Computed values

Task: estimate the PBE+D3(BJ) result for Cu2SbBr [No. 156].
Answer: DOS within ~0.4 eV of E_F 0.413 states/eV per atom

Task: estimate the DFT (r2SCAN) result for ordered Ta0.25Nb0.75O2 [No. 10].
Answer: lattice constant a 4.943 Å, b lattice parameter 2.890 Å, unit cell dimension c 9.898 Å, ρ 6.901 g/cm³, nearest-neighbor distance averaged over all atoms 1.993 Å and conventional-cell β 90.02 degrees

Q: What does EAM (force field) give for face-centered cubic Au?
A: The longitudinal wave velocity of the polycrystalline aggregate is 3.254 km/s, the transverse elastic wave velocity in the polycrystal is 1.196 km/s and the θ_D from elastic constants is 157.2 K.
As measured, it has a longitudinal speed of sound of 3.24 km/s (approximate), a transverse speed of sound of 1.2 km/s (approximate) and a Debye temperature of 165 K (fcc, 0 K, calorimetric).

Task: estimate the DFT (PBE) result for MnFePt3Ni3 intermetallic [No. 115] (-1.5% biaxial strain parallel to (001)).
Answer: lattice strain Δd/d_0 of the (001) planes 1.644 %

Q: What does PET-OMat-S (machine-learned potential) give for SiSn [R-3m] (+1% biaxial strain in the (11-20) plane)?
A: The volume per atom is 28.3 Å^3/atom.

Q: What does PBE+D2 give for 2H-AgAlO2 (under an applied pressure of 8 GPa) (remark: doubtful: it includes the strain energy of another functional's geometry)?
A: The H − H(I4mm) is -948.9 meV/atom.

Q: What does DFT (LDA) give for SiO2 [No. 141] (remark: doubtful: it includes the strain energy of another functional's geometry)?
A: The formation energy is -2.97 eV/atom.
Experimentally, SiO2 (alpha quartz, P3121) has a formation enthalpy of -910.7 kJ/mol (single crystal, 298.15 K).

Task: estimate the DFT (PBEsol) result for TiNb4C2N3 [No. 160].
Answer: formation energy -1.11 eV/atom

Task: estimate the DFT (PBE) result for PdAu intermetallic [No. 74] (remark: doubtful: it includes the strain energy of another functional's geometry).
Answer: formation energy -0.07 eV/atom

Task: estimate the DFT (r2SCAN) result for SrPb intermetallic [No. 63].
Answer: volume per atom 36.6 Å^3/atom
Experiment gives it a volume of 35.66 Å³/atom (diffraction).

Task: estimate the hybrid DFT (HSE06) result for ordered Cd0.5Zn0.5O [No. 156] (uniaxial strain ε = -3% along [0001]).
Answer: computed band gap 1.27 eV

Q: What does PET-OMat-S (machine-learned potential) give for rubidium copper selenide (Rb5CuSe3) [No. 189] (+3% biaxial strain parallel to (11-20))?
A: The E(ε) − E(0) is 3.269 meV/atom and the direction-averaged in-plane stress σ_ip (positive for tension) is 0.445 GPa.

Task: estimate the PBE0@PBE result for CdPO3 [No. 146] (uniaxial strain ε = +2.4% along [0001]).
Answer: computed E_g^dir 3.277 eV

Task: estimate the DFT (PBE) result for 2H-CuGaO2 [No. 194] (+1% biaxial strain parallel to (11-20)).
Answer: computed band gap 1.03 eV
As measured, unstrained CuGaO2 (phase not stated) has an optical gap of 3.6 eV (direct absorption edge, at F and L points).

Task: estimate the DFT (LDA) result for SrPbZr2O6 [Pmm2] (remark: doubtful).
Answer: conduction-band effective mass 1.21 mₑ

Q: What does PET-OMAD-S (machine-learned potential) give for NiAs-type PtSb [No. 194] (+2% biaxial strain parallel to (11-20))?
A: The lowest optical phonon frequency at Γ (imaginary shown as negative) is 47.39 cm^-1.

Task: estimate the DFT (LDA) result for Pd4GeGa [No. 187].
Answer: computed band gap 0.00 eV

Task: estimate the DFT (PBEsol) result for lanthanum scandium aluminum oxide (LaScAl2O6) [No. 164].
Answer: reciprocal of the direction-averaged inverse hole effective mass 1.663 mₑ, arithmetic mean of the Voigt and Reuss shear moduli 69.28 GPa, E_VRH 183.7 GPa, elastic modulus C11 228.1 GPa and elastic modulus C12 127.1 GPa

Task: estimate the MACE-MPA-0 (machine-learned potential) result for copper zirconium nitride (CuZrN2) [No. 166].
Answer: volume per atom 11.0 Å^3/atom

Task: estimate the DFT (PBE) result for GeSi5 [No. 10] (constrained to the SnSi5 lattice).
Answer: nearest-neighbor distance averaged over all atoms 2.435 Å and average distance from the Ge site to its 4 nearest neighbors 2.489 Å

Q: What does rev-vdW-DF2 give for SnGe3SSe3 [Pm] (+3% uniaxial strain along [001])?
A: The reciprocal of the direction-averaged inverse hole effective mass is 0.286 mₑ, the E(ε) − E(0) is 2.986 meV/atom and the uniaxial stress (tension positive) is 1.328 GPa.

Task: estimate the PET-MAD-S 1.6+D3(BJ) (machine-learned potential) result for ordered LiI0.75Cl0.25 [No. 221].
Answer: volume per atom 23.8 Å^3/atom

Q: What does TPSS give for C14 TaMn2?
A: The computed band gap is 0.00 eV.

Task: estimate the SevenNet-l3i5 (machine-learned potential) result for vanadium tungsten nitride (VWN2) [No. 25] (+2.4% biaxial strain parallel to (001)).
Answer: volume per atom 9.9 Å^3/atom